r²SCAN predicts that SrScRhO4 in Pnma has an atomic volume of 12.0 Å³ per atom. r2SCAN+D4 predicts that TaZrTe6 in Pm, No. 6 has an atomic volume of 28.6 Å³ per atom. r2SCAN+rVV10 gives MoLiOCl2F3 in P-1, No. 2 an atomic volume of 15.1 Å³ per atom. HSE predicts that Mg2AsI6Br in P-1, No. 2 has an atomic volume of 44.3 Å³ per atom. r2SCAN+rVV10 predicts that Sn4AlInK2 in Cc, No. 9 has an atomic volume of 30.4 Å³ per atom. Experiment gives Sn2Cs2O3 (Pnma) a volume of 26.63 Å³/atom (diffraction). r2SCAN+rVV10 predicts that Sn2Cs2O3 in I2_13, No. 199 has an atomic volume of 25.3 Å³ per atom. r²SCAN predicts that Hg2SiP2S in I-4m2 has an atomic volume of 22.7 Å³ per atom. r²SCAN predicts that Sr4BiO7 in P21 has an atomic volume of 16.2 Å³ per atom. r2SCAN+rVV10 gives VAgS2 in Cm, No. 8 an atomic volume of 18.1 Å³ per atom. r2SCAN+rVV10 predicts that CdAl2GeN4 in Pmn21 has an atomic volume of 11.6 Å³ per atom. r2SCAN+rVV10 predicts that Ga8Ge2As8H9Cl8F in P3m1, No. 156 has an atomic volume of 20.8 Å³ per atom. r²SCAN predicts that ZnAl3GeN5 in P21 has an atomic volume of 10.8 Å³ per atom. r²SCAN gives SrMgZnSb2 in P3m1 an atomic volume of 28.7 Å³ per atom. In the lab, ZrBaO3 (Pm-3m) shows a volume of 14.73 Å³/atom (diffraction). r²SCAN gives cubic ZrBaO3 an atomic volume of 14.9 Å³ per atom. r²SCAN predicts that ZrHfO3S in P2_1/c, No. 14 has an atomic volume of 12.7 Å³ per atom. Measurements on BiOF (P4/nmm) find a volume of 14.57 Å³/atom (diffraction). r2SCAN+D4 predicts that BiOF in Pnma, No. 62 has an atomic volume of 14.4 Å³ per atom. r2SCAN+rVV10 predicts that Al2HgTe4 in I-4, No. 82 has an atomic volume of 32.1 Å³ per atom. r²SCAN predicts that Sn3TiHf4O16 in P1, No. 1 has an atomic volume of 11.8 Å³ per atom. r2SCAN+U predicts that VRhO4 in I4_1md, No. 109 has an atomic volume of 10.1 Å³ per atom. r²SCAN predicts that Mg2OS in Pmmn, No. 59 has an atomic volume of 13.9 Å³ per atom. GGA-PBEsol predicts that Al16Cu12Li in I-43m, No. 217 has an atomic volume of 13.7 Å³ per atom. r²SCAN predicts that Y5NbMo2O16 in P2/c has an atomic volume of 12.6 Å³ per atom. HSEsol gives Be4MgTe5 in I-4, No. 82 an atomic volume of 23.8 Å³ per atom. r2SCAN+U predicts that V3Bi5O15 in P1, No. 1 has an atomic volume of 14.0 Å³ per atom. r²SCAN predicts that GaAlF6 in R32 has an atomic volume of 11.1 Å³ per atom. r²SCAN gives Zr2CCl2 in P-3m1, No. 164 an atomic volume of 19.0 Å³ per atom. GGA-PBEsol predicts that Ti6AlMgN8 in Fm-3m, No. 225 has an atomic volume of 9.2 Å³ per atom. r2SCAN0 gives YCsO2 in P6_3/mmc, No. 194 an atomic volume of 18.2 Å³ per atom. r2SCAN+rVV10 predicts that ordered In0.8Al0.2 in I4/m, No. 87 has an atomic volume of 24.1 Å³ per atom. r²SCAN predicts that CaCu2Ga in P63/mmc has an atomic volume of 18.8 Å³ per atom. r2SCAN+U+rVV10 predicts that CoBO3 in R-3c, No. 167 has an atomic volume of 7.8 Å³ per atom. r2SCAN+rVV10 gives Hf3O2S4 in C2/m an atomic volume of 18.9 Å³ per atom.